When the (11-20) face of AlB2-type MgB2 (film thickness 7.6 Å) is calculated with vdW-DF-cx, the work function is 4.27 eV.
We ran LDA on a nanosheet of alpha-GaGeTe (N = 2 layers) and found that its theoretical band gap is 0.59 eV.
When a sheet of SnGeSe2 (Pmc21) (1 layer) is calculated with rev-vdW-DF2, the cleavage energy is 0.51 J/m2.
When LaCa2Sr (#123) is calculated with r2SCAN, the density of states within about 0.4 eV of the Fermi level is 1.443 states/eV per atom, the shear modulus (Hill average) is 10.65 GPa, the Young's modulus (Hill average) is 26.80 GPa and the energy of mixing from SrCa and CaLa in the Pm-3m structure is 32.95 meV/atom.
When a neutral vacant germanium site in ordered Ge0.5Si0.5O2 (#18) (supercell size: 24 atoms) is calculated with PBE, the mean outward shift of the defect site's first shell of neighbours is 0.067 Å and the largest shift of a host atom is 0.173 Å.
When the (110) face of chalcopyrite-type SnZnSb2 (film thickness 4.5 Å) is calculated with PBE, the mean distance to the nearest neighbour is 2.700 Å, the distance between the film's outermost nuclei is 3.031 Å and the shortest distance between two atoms is 2.633 Å.
We ran PBEsol on ordered Ga0.2Al0.8P (#160) and found that its volume is 20.4 Å³/atom.
When a silver-for-silicon substitution in ordered Sn0.5Si0.5O2 (#65) (1 of 4 replaced) is calculated with MACE-MPA-0 (machine-learned potential), the substitution energy is 8.35 eV.
As measured, HoN (Fm-3m) has a volume of 14.47 Å³/atom (diffraction). We ran PBEsol on B1 HoN (remark: not the ground state) and found that its volume is 13.9 Å³/atom.
We ran PBE+D3 on BiRb2K (#216) and found that its shear modulus (Hill average) is 5.83 GPa, its Young's modulus (Hill average) is 14.73 GPa, its highest zone-centre vibration of the computed cell is 92.68 cm⁻¹ and its Poisson's ratio (Hill average) is 0.264.
We ran PBEsol on a neutral gallium antisite on the arsenic site in ordered GaAs0.5Sb0.5 (#156) (supercell size: 36 atoms) and found that its density of states within about 0.4 eV of the Fermi level is 0.187 states/eV per atom.
We ran PBE on the (11-20) face of AlScO3 (#161) (film thickness 7.6 Å) and found that its ionization energy is 6.46 eV.
We ran r²SCAN+D3(BJ)+SOC on B2 RuAl (Pm-3m) and found that its density of states within about 0.2 eV of the Fermi level is 0.761 states/eV per atom and its mean Fermi velocity is 5.634 10⁵ m/s.
We ran r²SCAN+D3(BJ) on Sb4Se3Te3 (Cm) and found that its mean spacing of the layers is 10.03 Å.
When the (11-20) surface of TiWN2 (P-6m2) (7.1 Å film) is calculated with PBE, the theoretical band gap is 0.00 eV.
When the (11-20) face of ZrBeB (#187) (film thickness 8.5 Å) is calculated with LDA, the theoretical band gap is 0.00 eV.
When VYS6 (#6) is calculated with LDA, the density of states within about 0.2 eV of the Fermi level is 0.305 states/eV per atom.
When ordered Mg0.5Hg0.5Te (#115) is calculated with PBEsol, the volume is 33.9 Å³/atom.
When a nanosheet of GeSSe (#156) (1 monolayer) is calculated with r²SCAN+D3(BJ) (remark: doubtful), the ionization energy is 5.93 eV.
We ran revTPSS on a strontium-for-scandium substitution in GaIn2ScO6 (#146) (1 of 4 replaced) and found that its net spin moment of the cell is 1 μB and its largest spin moment on one atom is 0.083 μB.
When the (001) face of rock-salt PbSe (film thickness 12.2 Å) is calculated with PBEsol, the ionization energy is 4.43 eV.
We ran vdW-DF on the (11-20) surface of In3Ga2PAs4 (R3m) (6.3 Å film) (remark: doubtful: it includes the strain energy of another functional's geometry) and found that its surface energy is 0.53 J/m2.
Experimentally, bulk HgI2 (tetragonal, P42/nmc) has a band gap of 2.13 eV (300 K, direct). When a nanosheet of red HgI2 (N = 3 layers) is calculated with HSE06, the theoretical smallest direct gap is 2.223 eV.
When the (010) face of Al3NiPtTi (#38) (film thickness 7.8 Å) is calculated with r2SCAN, the density of states within about 0.2 eV of the Fermi level is 0.562 states/eV per atom.
We ran PBEsol on the (0001) surface of ReFe3 (P63/mmc) (4.0 Å film) (remark: doubtful) and found that its mean distance to the nearest neighbour is 2.353 Å, its distance between the film's outermost nuclei is 1.891 Å and its shortest distance between two atoms is 2.350 Å.
We ran HSE06 on Y4AsO4Cl (#10) and found that its theoretical widest gap near the Fermi level is 1.782 eV and its theoretical gap between filled and empty levels is 1.782 eV.
We ran PBE on BaCaAl4Ga4 (Cmmm) and found that its mean distance from Ga to its 4 nearest neighbours is 2.652 Å.
We ran PBEsol+D3(BJ) on α-HgNa and found that its density of states within about 0.2 eV of the Fermi level is 0.387 states/eV per atom.
When NiWTi2Si4 (#6) is calculated with PBEsol, the density of states within about 0.4 eV of the Fermi level is 0.428 states/eV per atom.
As measured, La2O3 (C-form, Ia-3) has an optical gap of 5.6 eV (film, onset of strong absorption, UV absorption edge). When the (10-11) surface of hexagonal La2O3 (P-3m1) (8.9 Å film) is calculated with PBEsol, the theoretical smallest direct gap is 1.362 eV.
When Ag substituting for Au in Mg5Au (R32) (1 in 4) is calculated with PET-OMAD-S (machine-learned potential), the substitution energy is 0.80 eV.
We ran PBEsol on a selenium-for-nitrogen substitution in 3C-AlN (1 of 27 replaced) (remark: doubtful) and found that its net spin moment of the cell is 0.407 μB and its largest spin moment on one atom is 0.004 μB.